DFT results

Compound; Space group; System; lab value; Method; Remark; Result
ThCr2Si2-type PrCo2Si2; -; -; -; GGA-PBE; -; magnetic moment per atom 0.38 μ_B/atom
MoTe2; -; sheet, +1.6% biaxial strain in its plane; -; WC; -; "N(E) within ~0.2 eV of EF 0.209 states/eV per atom; E_strained − E_unstrained 6.688 meV atom⁻¹; mean in-plane 2D stress (positive = tensile) 1.780 N/m"
Cd7 S4 Se4 Sn1; Cmmm, no. 65; -; -; MACE-MPA-0 (machine-learned potential); without LO-TO splitting; highest phonon wavenumber at q = 0 (without LO–TO splitting) 196 cm⁻¹
cubic perovskite lead(II) titanate; -; -; PbTiO3 (P4mm): volume 12.67 Å³/atom (158 K, diffraction); revPBE; -; average volume per atom 12.7 Å³/atom
zinc-blende ZnO; -; -; ZnO (P63mc): volume 11.90 Å³/atom (298 K, diffraction); SevenNet-0+D3(BJ) (machine-learned potential); -; average volume per atom 12.1 Å³/atom
Al4 As3 Sb1; Cm, no. 8; -; -; GGA-PBEsol; -; hole effective mass (harmonic mean over directions) 0.208 m_0
Ga1 N3 Sc2; P4/mmm, no. 123; on the lattice of Sc2AlN3; -; PET-MAD-S 1.6 (machine-learned potential); -; "elastic stiffness constant C44 169.9 GPa; Voigt-Reuss-Hill Poisson ratio ν_VRH 0.216; aggregate compressional wave velocity VP 9.297 km/s; transverse sound velocity vt of the polycrystalline aggregate 5.596 km/s; θD from the mean sound velocity 844.1 K"
Mo1 S2 Se2 V1; P-6m2, no. 187; on the lattice of MoReS2Se2; -; PBE+D3(BJ); -; "mean NN distance 2.449 Å; mean V-site bond distance (CN = 6) 2.377 Å"
Ba1 Ca1 O6 Ti2; Amm2, no. 38; -; -; TPSS; -; computed lowest direct band-gap energy E_dir 2.323 eV
Fe1 Ni1; Pm-3m, no. 221; at 5 GPa; -; PET-OMat-S (machine-learned potential); without LO-TO splitting; highest phonon wavenumber at q = 0 (without LO–TO splitting) 251 cm⁻¹
Cr2WHfN4; P3m1; -1% biaxial strain in the (0001) plane; -; r²SCAN; doubtful; "N(E) within ~0.4 eV of EF 0.521 states/eV per atom; E_strained − E_unstrained 4.211 meV atom⁻¹; mean biaxial stress (tension positive) -6.792 GPa"
La1 Rh6 Sn4 Y1; P6/mmm, no. 191; -; -; WC; doubtful: it includes the strain energy of another functional's geometry; ΔHf -0.64 eV atom⁻¹
Nb1 S8 W3; Cm, no. 8; -2% uniaxial strain along [010]; -; r2SCAN+D3(BJ); -; "N(E) within ~0.4 eV of EF 0.292 states/eV per atom; E_strained − E_unstrained 5.508 meV atom⁻¹; σ_uniaxial (tensile > 0) -4.755 GPa"
As1 Br1 Co1 Zn1; R3m, no. 160; +1.2% biaxial strain in the (0001) plane; -; PET-MAD-S 1.6 (machine-learned potential); -; "E_strained − E_unstrained 1.570 meV atom⁻¹; mean biaxial stress (tension positive) 1.001 GPa"
Cd1 S2 Se1 Zn2; Imm2, no. 44; on the lattice of MgZn2S2Se; -; GGA-PBEsol; -; hole effective mass (harmonic mean over directions) 0.316 m_0
NiFePBr; -; sheet, +1.6% uniaxial strain in its plane, at right angles to a shortest lattice vector, other dimensions held; -; r²SCAN; doubtful; electron work function 4.88 eV
PbGe; P63mc; +0.75% biaxial strain in the (11-20) plane; -; r²SCAN; -; lattice strain perpendicular to the (11-20) planes -0.478 %
LiSc; P4/nmm; P4/nmm order with 50% unlike pairs; -; GGA-PBEsol; -; average volume per atom 20.8 Å³/atom
Br1 O3 Rb1; R3m, no. 160; -; -; GGA-PBE; -; average volume per atom 19.7 Å³/atom
B3P2As; Imm2; -; -; GFN1-xTB (tight binding); -; B0 159 GPa
SrSnF2I2; -; sheet; -; DFT-LDA; doubtful; VBM depth below vacuum 6.31 eV
Bi1 O3 Sb1; R-3, no. 148; -; -; r²SCAN; -; me* 0.72 m_0
germanium(IV) oxide; P4_12_12, no. 92; -; -; PET-MAD-S 1.6 (machine-learned potential); -; elastic stiffness constant C44 46.34 GPa
GaAlAs2; P3m1; -0.75% biaxial strain in the (0001) plane; -; GGA-PBE; -; computed VBM–CBM gap 0.90 eV
NbW2Mo; P2/m; +1% biaxial strain in the (001) plane; -; GGA-PBEsol; -; "N(E) within ~0.2 eV of EF 0.427 states/eV per atom; mean magnitude of the group velocity on the Fermi surface 7.627 10⁵ m/s; E_strained − E_unstrained 4.226 meV atom⁻¹; mean biaxial stress (tension positive) 4.361 GPa"
tetragonal bismuth(III) oxychloride; P4/nmm, no. 129; +1% uniaxial strain along [001]; unstrained BiOCl (P4/nmm): smallest direct gap 3.5 eV (298 K, optical absorption); PBE+D3(BJ); -; computed lowest direct band-gap energy E_dir 3.011 eV
Li2TiWO6; Pmm2; -; -; CHGNet 0.3.0 (machine-learned potential); without LO-TO splitting; highest phonon wavenumber at q = 0 (without LO–TO splitting) 815 cm⁻¹
Ba1 Ge3 O9 Sn1; P-6c2, no. 188; +2.4% biaxial strain in the (10-10) plane; -; GGA-PBEsol; doubtful; hole effective mass (harmonic mean over directions) 3.008 m_0
Ga1 Mn3; Pm-3n, no. 223; -; Ga1 Mn3 (D0_22, I4/mmm): ordered moment 3.29 μB (for Mn, 2b site, total magnitude, tilted 21 deg from c-axis, neutron diffraction); r²SCAN; -; "N(E) within ~0.2 eV of EF 0.426 states/eV per atom; spin polarization around the Fermi energy -12.22 %; maximum local spin moment 3.763 Bohr magnetons"
Mo1 S4 W1; -; two-dimensional crystal, -0.5% biaxial strain in its plane; -; r²SCAN; -; computed lowest direct band-gap energy E_dir 1.885 eV
Ge1 O3 Sn1; Pm-3m, no. 221; -; -; GGA-PBEsol; -; B0 169 GPa
Ni1 Si1 V1; F-43m, no. 216; -; -; rSCAN; -; magnetic moment per atom 0.33 μ_B/atom